First-principles data

[PET-MAD-S 1.6 (machine-learned potential)] CdS2Zn (P6_3mc, no. 186): lattice thermal conductivity (κ_xx + κ_yy + κ_zz)/3 at room temperature = 8.449 W m⁻¹ K⁻¹, κ_L perpendicular to c at room temperature = 8.626 W m⁻¹ K⁻¹, κ_L,c(300 K) = 8.097 W m⁻¹ K⁻¹, κ_l,avg (300 K, no isotope scattering) = 8.806 W m⁻¹ K⁻¹
[PET-OMat-S+D3(BJ) (machine-learned potential)] BaMg2Sb2 (I4/mmm, no. 139): lattice thermal conductivity (κ_xx + κ_yy + κ_zz)/3 at room temperature = 2.103 W m⁻¹ K⁻¹, κ_L perpendicular to c at room temperature = 2.556 W m⁻¹ K⁻¹, κ_L,c(300 K) = 1.199 W m⁻¹ K⁻¹, κ_l,avg (300 K, no isotope scattering) = 2.220 W m⁻¹ K⁻¹
[PET-MAD-S 1.6 (machine-learned potential)] AlIn2P2Sb (P3m1, no. 156): lattice thermal conductivity (κ_xx + κ_yy + κ_zz)/3 at room temperature = 28.96 W m⁻¹ K⁻¹, κ_L perpendicular to c at room temperature = 32.45 W m⁻¹ K⁻¹, κ_L,c(300 K) = 21.98 W m⁻¹ K⁻¹, κ_l,avg (300 K, no isotope scattering) = 29.23 W m⁻¹ K⁻¹
[PET-OMAD-S (machine-learned potential)] Al7N8Sc (P3m1, no. 156): lattice thermal conductivity (κ_xx + κ_yy + κ_zz)/3 at room temperature = 105.5 W m⁻¹ K⁻¹, κ_L perpendicular to c at room temperature = 136.5 W m⁻¹ K⁻¹, κ_L,c(300 K) = 43.48 W m⁻¹ K⁻¹, κ_l,avg (300 K, no isotope scattering) = 105.6 W m⁻¹ K⁻¹
[DFT (PBEsol)] HgMgP4Pb2 (I-4, no. 82) (remark: doubtful: two programs disagree under PBEsol): lattice thermal conductivity (κ_xx + κ_yy + κ_zz)/3 at room temperature = 4.284 W m⁻¹ K⁻¹, κ_L perpendicular to c at room temperature = 4.352 W m⁻¹ K⁻¹, κ_l,avg (300 K, no isotope scattering) = 4.320 W m⁻¹ K⁻¹
[DFT (PBEsol)] GeO4Ti (I-4m2, no. 119) (remark: doubtful: two programs disagree under PBEsol): lattice thermal conductivity (κ_xx + κ_yy + κ_zz)/3 at room temperature = 19.86 W m⁻¹ K⁻¹, κ_L perpendicular to c at room temperature = 22.39 W m⁻¹ K⁻¹, κ_L,c(300 K) = 14.81 W m⁻¹ K⁻¹, κ_l,avg (300 K, no isotope scattering) = 20.19 W m⁻¹ K⁻¹
[PET-OMat-S (machine-learned potential)] Al4N3P (P-43m, no. 215), pressure: 4 GPa: lattice thermal conductivity (κ_xx + κ_yy + κ_zz)/3 at room temperature = 60.46 W m⁻¹ K⁻¹, κ_l,avg (300 K, no isotope scattering) = 60.47 W m⁻¹ K⁻¹
[PET-MAD-S 1.6 (machine-learned potential)] Cd5HgS6 (P3m1, no. 156): lattice thermal conductivity (κ_xx + κ_yy + κ_zz)/3 at room temperature = 2.908 W m⁻¹ K⁻¹, κ_L perpendicular to c at room temperature = 3.578 W m⁻¹ K⁻¹, κ_L,c(300 K) = 1.566 W m⁻¹ K⁻¹, κ_l,avg (300 K, no isotope scattering) = 2.991 W m⁻¹ K⁻¹
[r2SCAN meta-GGA] rutile-type O2Zr: lattice thermal conductivity (κ_xx + κ_yy + κ_zz)/3 at room temperature = 18.36 W m⁻¹ K⁻¹, κ_L perpendicular to c at room temperature = 16.57 W m⁻¹ K⁻¹, κ_L,c(300 K) = 21.94 W m⁻¹ K⁻¹, κ_l,avg (300 K, no isotope scattering) = 18.63 W m⁻¹ K⁻¹; vs measured: O2Zr (phase not stated): thermal conductivity 0.0195 W/(cm K) (ceramic, 298 K), thermal conductivity 2 W/(m K) (typical value), thermal conductivity 1.97 W/(m K)
[PET-OMAD-S (machine-learned potential)] chalcopyrite As2MgSn: lattice thermal conductivity (κ_xx + κ_yy + κ_zz)/3 at room temperature = 9.008 W m⁻¹ K⁻¹, κ_L perpendicular to c at room temperature = 9.006 W m⁻¹ K⁻¹, κ_L,c(300 K) = 9.011 W m⁻¹ K⁻¹, κ_l,avg (300 K, no isotope scattering) = 9.147 W m⁻¹ K⁻¹
[DFT (PBEsol)] anhydrite (CaO4S) (remark: doubtful: two programs disagree under PBEsol): lattice thermal conductivity (κ_xx + κ_yy + κ_zz)/3 at room temperature = 4.691 W m⁻¹ K⁻¹, κ_l,avg (300 K, no isotope scattering) = 4.729 W m⁻¹ K⁻¹; vs measured: thermal conductivity 5.15 W/(m K) (anhydrite, 273 K)
[r2SCAN meta-GGA] BeCdSe2 (P-4m2, no. 115): lattice thermal conductivity (κ_xx + κ_yy + κ_zz)/3 at room temperature = 10.67 W m⁻¹ K⁻¹, κ_L perpendicular to c at room temperature = 11.89 W m⁻¹ K⁻¹, κ_L,c(300 K) = 8.219 W m⁻¹ K⁻¹, κ_l,avg (300 K, no isotope scattering) = 11.23 W m⁻¹ K⁻¹
[r2SCAN meta-GGA] SSe3Sr4 (Pm-3m, no. 221): lattice thermal conductivity (κ_xx + κ_yy + κ_zz)/3 at room temperature = 8.525 W m⁻¹ K⁻¹, κ_l,avg (300 K, no isotope scattering) = 8.700 W m⁻¹ K⁻¹
[r²SCAN+D3(BJ)] PbS4Sn (P3m1, no. 156), superlattice, 1/1 stacking: lattice thermal conductivity (κ_xx + κ_yy + κ_zz)/3 at room temperature = 5.758 W m⁻¹ K⁻¹, κ_L perpendicular to c at room temperature = 8.205 W m⁻¹ K⁻¹, κ_L,c(300 K) = 0.865 W m⁻¹ K⁻¹, κ_l,avg (300 K, no isotope scattering) = 5.819 W m⁻¹ K⁻¹
[PET-OMAD-S (machine-learned potential)] BeTe2Zn (R3m, no. 160): lattice thermal conductivity (κ_xx + κ_yy + κ_zz)/3 at room temperature = 21.37 W m⁻¹ K⁻¹, κ_L perpendicular to c at room temperature = 23.06 W m⁻¹ K⁻¹, κ_L,c(300 K) = 17.98 W m⁻¹ K⁻¹, κ_l,avg (300 K, no isotope scattering) = 23.43 W m⁻¹ K⁻¹
[PET-OMAD-S (machine-learned potential)] AlB2N3 (Imm2, no. 44): lattice thermal conductivity (κ_xx + κ_yy + κ_zz)/3 at room temperature = 134.1 W m⁻¹ K⁻¹, κ_l,avg (300 K, no isotope scattering) = 141.9 W m⁻¹ K⁻¹
[PET-OMAD-S (machine-learned potential)] ilmenite-type GeO3Zn: lattice thermal conductivity (κ_xx + κ_yy + κ_zz)/3 at room temperature = 8.524 W m⁻¹ K⁻¹, κ_L perpendicular to c at room temperature = 9.469 W m⁻¹ K⁻¹, κ_L,c(300 K) = 6.633 W m⁻¹ K⁻¹, κ_l,avg (300 K, no isotope scattering) = 8.694 W m⁻¹ K⁻¹
[r2SCAN meta-GGA] C (Fd-3m): lattice thermal conductivity (κ_xx + κ_yy + κ_zz)/3 at room temperature = 2332 W m⁻¹ K⁻¹, κ_l,avg (300 K, no isotope scattering) = 3325 W m⁻¹ K⁻¹; vs measured: thermal conductivity 19.5 W/(cm K) (diamond, polycrystal, 298 K, CVD, 0.5 mm thick, 30 um grains, steady-state heat flow)
[r2SCAN meta-GGA] KNa2O4Sb (I-42m, no. 121): lattice thermal conductivity (κ_xx + κ_yy + κ_zz)/3 at room temperature = 2.786 W m⁻¹ K⁻¹, κ_L perpendicular to c at room temperature = 3.220 W m⁻¹ K⁻¹, κ_L,c(300 K) = 1.917 W m⁻¹ K⁻¹, κ_l,avg (300 K, no isotope scattering) = 2.789 W m⁻¹ K⁻¹
[r2SCAN meta-GGA] Ge7Sn9 (P3m1, no. 156) (remark: doubtful; metallic, and in good metals electrons carry most of the heat; the lattice part leaves out scattering by electrons, so may be too high): lattice thermal conductivity (κ_xx + κ_yy + κ_zz)/3 at room temperature = 16.13 W m⁻¹ K⁻¹, κ_L perpendicular to c at room temperature = 18.33 W m⁻¹ K⁻¹, κ_l,avg (300 K, no isotope scattering) = 17.18 W m⁻¹ K⁻¹
[PET-MAD-S 1.6 (machine-learned potential)] Mg2SeTe (I-42d), at 3 GPa: lattice thermal conductivity (κ_xx + κ_yy + κ_zz)/3 at room temperature = 8.745 W m⁻¹ K⁻¹, κ_L perpendicular to c at room temperature = 8.877 W m⁻¹ K⁻¹, κ_L,c(300 K) = 8.480 W m⁻¹ K⁻¹, κ_l,avg (300 K, no isotope scattering) = 9.122 W m⁻¹ K⁻¹
[rev-vdW-DF2] trigonal Se, (0001) biaxial strain, ε = +4.5% (remark: doubtful: two programs disagree under rev-vdW-DF2): lattice thermal conductivity (κ_xx + κ_yy + κ_zz)/3 at room temperature = 1.635 W m⁻¹ K⁻¹, κ_L perpendicular to c at room temperature = 0.747 W m⁻¹ K⁻¹, κ_l,avg (300 K, no isotope scattering) = 1.663 W m⁻¹ K⁻¹; vs measured: unstrained Se (gray (trigonal), P3121): thermal conductivity 1.31 W/(m K) (in the basal plane, 298 K); unstrained Se (hexagonal, P3121): thermal conductivity 2.04 W/(m K) (298 K)
[r2SCAN meta-GGA] AsLiMg (F-43m, no. 216): lattice thermal conductivity (κ_xx + κ_yy + κ_zz)/3 at room temperature = 11.13 W m⁻¹ K⁻¹, κ_l,avg (300 K, no isotope scattering) = 11.40 W m⁻¹ K⁻¹
[PET-OMAD-S (machine-learned potential)] alpha-GeTe, (10-10) biaxial strain, ε = -0.8%: lattice thermal conductivity (κ_xx + κ_yy + κ_zz)/3 at room temperature = 5.751 W m⁻¹ K⁻¹, κ_L perpendicular to c at room temperature = 5.854 W m⁻¹ K⁻¹, κ_L,c(300 K) = 5.546 W m⁻¹ K⁻¹, κ_l,avg (300 K, no isotope scattering) = 5.891 W m⁻¹ K⁻¹; vs measured: GeTe (R3m): thermal conductivity 3 W/(m K) (1e+21 carriers per cm³, 300 K, lattice part, pristine, p-type); unstrained GeTe (R3m): thermal conductivity 8 W/(m K) (300 K)
[PET-MAD-S 1.6 (machine-learned potential)] O3ScY (R-3, no. 148): lattice thermal conductivity (κ_xx + κ_yy + κ_zz)/3 at room temperature = 10.08 W m⁻¹ K⁻¹, κ_L perpendicular to c at room temperature = 9.672 W m⁻¹ K⁻¹, κ_L,c(300 K) = 10.90 W m⁻¹ K⁻¹, κ_l,avg (300 K, no isotope scattering) = 10.08 W m⁻¹ K⁻¹; vs measured: O3ScY (cubic sesquioxide, Ia-3): thermal conductivity 4.1 W/(m K) (single crystal, undoped)
[r2SCAN meta-GGA] B1 MgSe: lattice thermal conductivity (κ_xx + κ_yy + κ_zz)/3 at room temperature = 12.04 W m⁻¹ K⁻¹, κ_l,avg (300 K, no isotope scattering) = 12.44 W m⁻¹ K⁻¹
[PET-OMat-S+D3(BJ) (machine-learned potential)] Al2GaN3 (Immm, no. 71), pressure: 2 GPa: lattice thermal conductivity (κ_xx + κ_yy + κ_zz)/3 at room temperature = 28.01 W m⁻¹ K⁻¹, κ_l,avg (300 K, no isotope scattering) = 28.24 W m⁻¹ K⁻¹
[PET-MAD-S 1.6+D3(BJ) (machine-learned potential)] AlInMgO4 (R3m, no. 160), [0001] axis strained uniaxially by +2%: lattice thermal conductivity (κ_xx + κ_yy + κ_zz)/3 at room temperature = 23.99 W m⁻¹ K⁻¹, κ_L perpendicular to c at room temperature = 29.84 W m⁻¹ K⁻¹, κ_L,c(300 K) = 12.29 W m⁻¹ K⁻¹, κ_l,avg (300 K, no isotope scattering) = 24.18 W m⁻¹ K⁻¹
[PET-OMat-S (machine-learned potential)] MgSiSr (F-43m, no. 216): lattice thermal conductivity (κ_xx + κ_yy + κ_zz)/3 at room temperature = 2.722 W m⁻¹ K⁻¹, κ_l,avg (300 K, no isotope scattering) = 2.738 W m⁻¹ K⁻¹
[r2SCAN meta-GGA] zinc blende GaN (F-43m, no. 216), pressure: 8 GPa: lattice thermal conductivity (κ_xx + κ_yy + κ_zz)/3 at room temperature = 267.1 W m⁻¹ K⁻¹, κ_l,avg (300 K, no isotope scattering) = 369.1 W m⁻¹ K⁻¹; vs measured: GaN (P63mc) at ambient pressure: thermal conductivity 195 W/(m K) (300 K, handbook value)
[PET-OMat-S (machine-learned potential)] 2H-CuO2Y, (10-10) biaxial strain, ε = +0.8%: lattice thermal conductivity (κ_xx + κ_yy + κ_zz)/3 at room temperature = 16.98 W m⁻¹ K⁻¹, κ_L perpendicular to c at room temperature = 14.33 W m⁻¹ K⁻¹, κ_L,c(300 K) = 22.29 W m⁻¹ K⁻¹, κ_l,avg (300 K, no isotope scattering) = 17.11 W m⁻¹ K⁻¹
[PET-OMat-S+D3(BJ) (machine-learned potential)] antiperovskite BiMg3N, pressure: 15 GPa: lattice thermal conductivity (κ_xx + κ_yy + κ_zz)/3 at room temperature = 12.91 W m⁻¹ K⁻¹, κ_l,avg (300 K, no isotope scattering) = 13.52 W m⁻¹ K⁻¹